DFT results

compound & space group & case & experiment & functional & calculated minimum direct energy gap [eV] \\
\hline
Ti2Li4SiGeO10 & P-4m2, tetragonal & - & - & HSEsol & 5.646 \\
PbGe2SiO8 & P3, trigonal & - & - & GGA-PBE & 1.752 \\
defect chalcopyrite mercury indium selenide & - & - & band gap 1.58 eV (experimental column of Table 2) & AM05+U & 0.599 \\
rock-salt silver(I) chloride & - & biaxial ε∥ = -3%, (110) plane & unstrained AgCl (Fm-3m): smallest direct gap 5.15 eV (single crystal, direct transition at zone centre) & GGA-PBE & 2.840 \\
Ti2HfS5Se & P3m1, trigonal & fixed HfZr2S5Se cell & - & r2SCAN+rVV10 & 0.274 \\
Al2LaYO6 & P2_1/c, monoclinic & - & - & GGA-PBEsol & 3.260 \\
LiGaCl4 & C2/m & +3% uniaxial strain along [010], other dimensions held & - & HSE06@PBE & 4.431 \\
Sn2ZrBa3O9 & Cmmm, orthorhombic & fixed Ba3ZrTi2O9 cell & - & r²SCAN & 3.879 \\